Task: estimate the r2SCAN result for Ti2Nb2CN3 (P4mm).
Answer: near-Fermi-level density of states (DOS, window half-width ≈ 0.2 eV) 0.406 states/eV per atom

Q: What does r2SCAN give for rhombohedral Al$_4$CdP$_4$Te (R3m, #160) (-1% [11$\bar{2}$0] uniaxial strain)?
A: The strain energy E$_s$ is 0.803 meV atom⁻¹ and the uniaxial stress (tension positive) is -1.136 GPa.

Task: estimate the SCAN+rVV10 result for Os2B3 (P63/mmc).
Answer: near-Fermi-level density of states (DOS, window half-width ≈ 0.2 eV) 0.146 states/eV per atom

Task: estimate the r2SCAN result for tetragonal intermetallic BaAg$_2$PtAu (I4mm, #107) (lattice fixed to that of BaMg$_2$PtAu).
Answer: ρ$_{0λ}$ along c 14.13 10⁻¹⁶ Ω m²

Q: What does r2SCAN+D3(BJ) give for monoclinic SSe$_5$Sn$_4$ (P2/m, #10)?
A: The average nearest-neighbor distance around Se (CN = 3) is 2.762 Å and the average nearest-neighbor distance around S (CN = 3) is 2.847 Å.

Task: estimate the HSE06 result for rhombohedral sodium aluminum sulfide NaAlS$_2$ (R3m, #160).
Answer: theoretical lowest direct bandgap 4.037 eV

Task: estimate the PET-OMat-S (machine-learned potential) result for BaIrRhP2 (I-4m2).
Answer: C44 29.28 GPa, Poisson's ratio from the Hill-averaged bulk and shear moduli 0.286, polycrystalline longitudinal sound velocity 4.218 km s⁻¹, transverse acoustic velocity v$_T$ in polycrystalline form 2.308 km s⁻¹ and Debye temperature from elastic wave velocities 281.3 K

Task: estimate the r2SCAN result for cubic vanadium magnesium selenide VMg$_3$Se$_4$ (P$\bar{4}$3m, #215) (remark: doubtful: the run may have ended in a false, metastable or unconverged electronic or spin state; without LO-TO splitting).
Answer: maximum zone-center phonon frequency (no LO-TO splitting) 370 cm⁻¹

Task: estimate the r2SCAN result for InGa5P6 (P3m1) (remark: doubtful: two programs disagree under PBEsol).
Answer: formation enthalpy -0.47 eV per atom

Q: What does TPSS give for CaMn2P2 (P-3m1) (+1.5% uniaxial strain along [0001]) (remark: doubtful)?
A: The volume is 16.9 Å³/atom.

Q: What does LDA give for rhombohedral magnesium phosphide MgP$_3$ (R$\bar{3}$m, #166) (remark: doubtful: it includes the strain energy of another functional's geometry)?
A: The formation enthalpy is -0.15 eV per atom.

Task: estimate the GFN1-xTB (tight binding) result for epsilon-OTi (+1.5% (0001) biaxial strain).
Answer: theoretical energy band gap 0.00 eV

Task: estimate the r2SCAN result for AuGe2 (C2/c).
Answer: volume 18.6 Å³/atom

Q: What does HSE06 give for paramontroseite O$_2$V (+2.4% (010) biaxial strain)?
A: The volume is 11.2 Å³/atom.
As measured, unstrained O2V (Pnma) has a volume of 11.21 Å³/atom (diffraction).

Q: What does v2-sregTM give for monoclinic cobalt germanide Co$_5$Ge (P2/m, #10)?
A: The near-Fermi-level density of states (DOS, window half-width ≈ 0.4 eV) is 1.022 states/eV per atom, the spin polarization near E$_F$ is -62.39 % and the maximum spin magnetic moment on a single atom is 1.620 μ_B.

Task: estimate the r2SCAN result for hexagonal zinc hafnium indium carbide ZnHf$_4$InC$_2$ (P$\bar{6}$m2, #187) (lattice fixed to that of MgHf$_4$InC$_2$).
Answer: theoretical energy band gap 0.00 eV

Q: What does HSE12s give for rhombohedral intermetallic ScPt$_2$Ga$_4$ (R$\bar{3}$m, #166)?
A: The volume is 16.6 Å³/atom.

Q: What does PBEsol+DMFT give for monoclinic calcium hafnium vanadium nitride Ca$_2$HfVN$_4$ (P2/m, #10)?
A: The largest long-lived d-shell local moment in the paramagnetic state is 0.583 μ_B, the largest instantaneous d-shell magnetic moment is 1.695 μ_B and the quasi-particle mass in units of the bare band mass is 1.594.

Q: What does r2SCAN give for tetragonal intermetallic Ta$_2$Nb$_2$Ru (I4/mmm, #139)?
A: The lowest optical phonon frequency at Γ (imaginary shown as negative) is 87.62 cm⁻¹.

Task: estimate the PBEsol result for cubic intermetallic HfFe$_4$Pd (F$\bar{4}$3m, #216).
Answer: volume 12.9 Å³/atom

Q: What does PET-MAD-S 1.6+D3(BJ) (machine-learned potential) give for cubic strontium ruthenium hydride Sr$_2$RuH$_6$ (Fm$\bar{3}$m, #225) (+3% (001) biaxial strain)?
A: The strain energy E$_s$ is 8.264 meV atom⁻¹ and the avg. in-plane stress (+ = tension) is 3.542 GPa.

Q: What does optPBE-vdW give for TaAsO5 (P4/nmm) (-3.6% uniaxial strain along [110])?
A: The strain energy E$_s$ is 7.848 meV atom⁻¹ and the uniaxial stress (tension positive) is -5.009 GPa.

Task: estimate the PBEsol result for tetragonal Al$_4$AsPSb$_2$ (I$\bar{4}$, #82).
Answer: m$_h$* (harmonic average over directions) 0.262 m_0, Hill shear modulus 34.90 GPa, Young's modulus E in the Hill approximation 88.86 GPa, C11 97.42 GPa and C12 48.94 GPa

Task: estimate the OFR2 result for Ga3BP4 (P-4m2) (+2.25% biaxial strain in the (001) plane, other dimensions held).
Answer: strain energy E$_s$ 10.80 meV atom⁻¹ and avg. in-plane stress (+ = tension) 4.356 GPa